formula	space group	case	method	result	experiment
monoclinic CaN2Cl2	C2/m	-	vdW-DF3-opt2	calculated smallest direct gap 5.550 eV	-
YSc2InN4	Cmmm	-	HSE06 hybrid DFT	calculated smallest direct gap 1.832 eV; shear modulus (Hill average) 125.5 GPa; Young's modulus (Hill average) 310.4 GPa; Poisson's ratio (Hill average) 0.237; longitudinal speed of sound in a polycrystal 7.909 km/s; transverse speed of sound in a polycrystal 4.644 km/s	-
orthorhombic MgZn2SeTe2	Imm2	under +6.75% shear between [100] and [010]	MN15	calculated smallest direct gap 3.414 eV	-
tetragonal RbLiWO4	I-4	uniaxial strain ε = -1.2% along [001]	r2SCAN0	calculated smallest direct gap 7.615 eV; energy relative to the unstrained cell 0.201 meV/atom; uniaxial stress, positive in tension -0.305 GPa	-
cubic LiHfRhPb	F-43m	-	HSE06 hybrid DFT	calculated smallest direct gap 2.066 eV	-
rhombohedral barium hexafluorogermanate	R-3	-	HSEsol+SOC	calculated smallest direct gap 9.068 eV; elastic constant C11 17.60 GPa; elastic constant C12 -1.91 GPa; elastic constant C13 2.21 GPa; elastic constant C33 29.21 GPa; elastic constant C44 15.40 GPa	-
monoclinic ZnN6	C2	-	r2SCAN+rVV10	calculated smallest direct gap 3.867 eV	-
orthorhombic AlBN2	Pmn21	-1% isotropic strain within the (001) plane	DFT (PBEsol)	calculated smallest direct gap 4.591 eV	-
tetragonal BeHg2MgTe4	I-4	-	DD-RSH-CAM+SOC	calculated smallest direct gap 1.497 eV	-
orthorhombic In2SnTeO8	Cmmm	-	r2SCAN meta-GGA	calculated smallest direct gap 1.360 eV	-
rhombohedral SrNiF6	R-3m	-	PBE0	calculated smallest direct gap 4.503 eV	-
orthorhombic Li2PdO2	Immm	-	DFT (PBEsol)	calculated smallest direct gap 1.773 eV	-
monoclinic Cs2ThBr2I4	C2/m	-	r2SCAN+D3(BJ)-ATM+SOC	calculated smallest direct gap 3.507 eV	-
orthorhombic perovskite potassium niobate	-	+0.8% isotropic strain within the (010) plane	DD-r2SCANH	calculated smallest direct gap 5.015 eV	-
tetragonal MgLuNS	P4/mmm	-	HSE06 hybrid DFT	calculated smallest direct gap 2.033 eV	-
cubic AgInC4N4	P-43m	-	WC	calculated smallest direct gap 4.120 eV	-
trigonal Ba2SrAs2	P-3m1	-1.5% isotropic strain within the (0001) plane	DFT (PBEsol)	calculated smallest direct gap 0.592 eV	-
Ge2BiNbO6	R3	-	vdW-DF-C09	calculated smallest direct gap 2.141 eV	-
MgInAlTe4	I-4	+2% uniaxial strain along [100]	PBEsol+D3	calculated smallest direct gap 1.234 eV	-
monoclinic HgPb2I4	C2/m	-	rev-vdW-DF2	calculated smallest direct gap 1.970 eV	-
pyrite iron disulfide	Pa-3	pressurized to 10 GPa	r2SCAN meta-GGA	calculated smallest direct gap 0.887 eV	-
cubic barium aluminum tantalate	Fm-3m	uniaxial strain ε = +1.5% along [001]	r2SCAN meta-GGA	calculated smallest direct gap 4.017 eV	-
tetragonal AgHg2InSe4	I-42m	-2% isotropic strain within the (001) plane	HSE06 hybrid DFT	calculated smallest direct gap 0.401 eV; energy relative to the unstrained cell 3.806 meV/atom; mean in-plane stress, positive in tension -1.052 GPa	-
trigonal Sn4TiS4Se6	P3m1	+1.5% isotropic strain within the (0001) plane	HSE06+D3(BJ)	calculated smallest direct gap 0.999 eV; energy relative to the unstrained cell 4.816 meV/atom; mean in-plane stress, positive in tension 2.198 GPa	-
tetragonal hafnium monosulfide	I41md	-2% isotropic strain within the (001) plane	HSE06 hybrid DFT	calculated smallest direct gap 0.583 eV; energy relative to the unstrained cell 14.87 meV/atom; mean in-plane stress, positive in tension -7.182 GPa	-
MgZnAsI	R-3m	-	mTASK	calculated smallest direct gap 2.065 eV	-
rhombohedral zinc sulfide	R3m	+4.5% isotropic strain within the (0001) plane	r2SCAN meta-GGA	calculated smallest direct gap 2.280 eV	unstrained ZnS (β, zincblende, F-43m): band gap 3.84 eV
orthorhombic silver aluminum telluride	Pmn21	-	r2SCAN meta-GGA	calculated smallest direct gap 0.440 eV	AgAlTe2 (chalcopyrite, I-42d): band gap 2.35 eV
rhombohedral Ba3Sc4O9	R-3	+3% isotropic strain within the (11-20) plane	HSE06 hybrid DFT	calculated smallest direct gap 5.006 eV	-
cubic aluminum nitride	F-43m	+2% biaxial strain in (001), no Poisson relaxation	TM	calculated smallest direct gap 3.854 eV	AlN (F-43m): smallest direct gap 5.93 eV (film, spectroscopic ellipsometry)
calcite CaCO3	R-3c	-	HSE06 hybrid DFT	calculated smallest direct gap 7.326 eV	-
KNaTeBr6	P312	-0.5% uniaxial strain along [11-20]	MGGAC	calculated smallest direct gap 3.131 eV	-